Computed values

Within DFT (LDA), BaPdIrSi2 [I-4m2] is found to have a volume of 19.6 Å3/atom.
LiLa2NbO6 [P21/c] (-2.4% biaxial strain in the (001) plane) was studied in SevenNet-0 (machine-learned potential), where its volume equals 13.0 Å3/atom.
Within PET-OMat-S (machine-learned potential), Mg3Cd2BeSe6 (magnesium cadmium beryllium selenide) [No. 156] is found to have a minimum optical phonon frequency ω_min at the Γ point (imaginary modes negative) of 25.75 cm⁻¹.
Na2TiWN4 (sodium titanium tungsten nitride) [No. 82] was studied in DFT (r2SCAN), where its volume equals 14.7 Å3/atom.
tetrafluorosilane [No. 217] was studied in rVV10 (remark: doubtful: two programs disagree under rVV10), where its volume equals 14.7 Å3/atom. In experiments on SiF4 (I-43m), the volume is 15.83 Å³/atom (diffraction).
Within LAK, MgSc2Se4 [I-4] is found to have an orientationally averaged effective hole mass (harmonic average) of 3.425 m_0.
Within hybrid DFT (HSE06), Sr2MnWO6 (strontium manganese tungsten oxide) [No. 14] (+1.6% (100) biaxial strain) (remark: not the ground state) is found to have a largest on-site spin moment of 4.432 μ_B, an elastic strain energy of 4.869 meV/atom and an average in-plane stress (tensile positive) of 3.731 GPa. When unstrained Sr2MnWO6 (P21/c) is measured, the ordered moment is 4.54 μB (for Mn, 2.4 K, neutron powder diffraction).
Au5SbS4 [No. 2] was studied in DFT (PBEsol), where its formation enthalpy equals 0.01 eV/atom.
Within hybrid DFT (HSE06), ScBi2SeS3Cl [Cm] (-0.75% biaxial strain in the (001) plane) (remark: doubtful: a label or description may not fit the structure that was computed) is found to have a volume of 25.1 Å3/atom.
Within MACE-MPA-0+D3(BJ) (machine-learned potential), C22H8NiO6S12 [P21/c] (at 1.5 GPa) (remark: without LO-TO splitting) is found to have a highest Γ-point phonon frequency of 3237 cm⁻¹.
Within TASK, CsReCl6 (cesium rhenium chloride) [No. 166] (under 2 GPa) is found to have a net spin moment of 0.25 μB/atom.
intermetallic Ti4Mn3Rh [No. 123] (uniaxial [110] strain of -1.5%) was studied in DFT (r2SCAN) (remark: doubtful: the average over energy may be far from the value at the Fermi level itself, and can even change the other way), where its electronic density of states near the Fermi level (within about 0.2 eV) equals 0.807 states/eV per atom.